At the DFT (LDA) level, NbReB4 (P-6m2) shows a volume of 9.1 Å³/atom. At the DFT (PBE) level, beta-trilithium antimonide ((111) plane strained biaxially by -2.4%) shows a static dielectric constant of 20.4. According to HSEsol, Sr2MnFeO6 (strontium manganese iron oxide) (P4/mmm) has a largest spin moment on one atom of 3.566 μB. At the DFT (PBE) level, CoNiCu2 (P4mm) shows a density of states within about 0.2 eV of the Fermi level of 0.698 states/eV per atom, a mean Fermi velocity of 3.439 10⁵ m/s, a spin polarisation near the Fermi level of -53.57 % and a largest spin moment on one atom of 1.650 μB. According to SCAN, intermetallic YCu (Pm-3m) (at 1 GPa) has a density of states within about 0.2 eV of the Fermi level of 0.537 states/eV per atom and a mean Fermi velocity of 6.430 10⁵ m/s. According to DFT (PBE), HfWO5 (hafnium tungsten oxide) (Pmn21) (remark: doubtful: it includes the strain energy of another functional's geometry) has a formation energy of -2.59 eV/atom. At the DFT (PBE) level, RuCrN2 (P3m1) shows a density of states within about 0.2 eV of the Fermi level of 0.442 states/eV per atom, a spin polarisation near the Fermi level of -15.30 % and a largest spin moment on one atom of 1.897 μB. At the DFT (r2SCAN) level, zinc-blende aluminium nitride ((001) plane strained biaxially by -0.8%) shows a lowest optical phonon at the zone centre (negative if imaginary) of 667.9 cm⁻¹ and a mean electronic relative permittivity of 4.246. Measurements on unstrained AlN (zinc blende, F-43m) find an electronic permittivity of 4.2. At the DFT (PBE) level, RuRhPtNi (Pmmm) shows a formation energy of 0.08 eV/atom. According to DFT (PBE), RbSbO2 (C2/c) has an electron effective mass of 1.06 m_e. According to PET-OMAD-S (machine-learned potential), indium monobismuthide (InBi) (Pmmn) has a volume of 28.9 Å³/atom. Experimentally, InBi (P4/nmm) has a volume of 29.88 Å³/atom (diffraction). At the DFT (PBE) level, intermetallic ErNi2Pb (Pnma) shows a volume of 18.9 Å³/atom. At the rVV10 level, CdI2 (P42/nmc) shows an electron effective mass of 0.21 m_e. According to DFT (PBE), intermetallic V3Fe3Sn2 (P-6m2) (+3% uniaxial strain parallel to [0001]) has a mean transverse strain of -0.797 %. According to DFT (PBEsol), ZnHgSSe (Pmm2) (+1.5% biaxial strain in the (001) plane) has a volume of 24.0 Å³/atom. According to DFT (PBE), TiSi2O6 (C222) (C222 order with 33% unlike pairs) (remark: doubtful: it includes the strain energy of another functional's geometry) has an energy relative to the C222 order with 67% unlike pairs of 14.38 meV/atom. At the DFT (PBE) level, B4 magnesium monoxide ((10-10) plane strained biaxially by -2%) shows a lowest optical phonon at the zone centre (negative if imaginary) of 188.4 cm⁻¹ and a mean electronic relative permittivity of 2.974. Measurements on unstrained MgO (NaCl type, Fm-3m) find an electronic permittivity of 3. According to PBE+U, Li3Co4NbO8 (C2/m) has a computed gap between filled and empty bands at the mesh's k-points, which can be wider than the band gap (0 if under 0.1 eV) of 2.09 eV. At the DFT (PBEsol) level, Ba3NP (Pm-3m) shows a density of 4.918 g/cm³, a mean distance to the nearest neighbour of 2.904 Å, a lattice constant a of 5.364 Å and a mean distance from the Ba site to its 2 nearest neighbours of 2.682 Å. At the MACE-MPA-0 (machine-learned potential) level, intermetallic Nb2Ru3Co3 (P-4m2) shows a formation energy of -0.13 eV/atom. At the SevenNet-0 (machine-learned potential) level, Ni3Sn2Sb2 (nickel tin antimonide) (Cm) shows a lowest optical phonon at the zone centre (negative if imaginary) of 64.04 cm⁻¹. At the DFT (PBEsol) level, cinnabar-phase mercury(II) selenide shows a volume of 23.1 Å³/atom. Experiment gives HgSe (F-43m) a volume of 28.07 Å³/atom (diffraction). According to mBJ, RbCd2AsS (I-4m2) has an electron effective mass of 0.14 m_e. According to DFT (r2SCAN), LaYNb2O8 (lanthanum yttrium niobium oxide) (P2) has a shortest distance from Nb to its first shell of neighbours of 1.852 Å.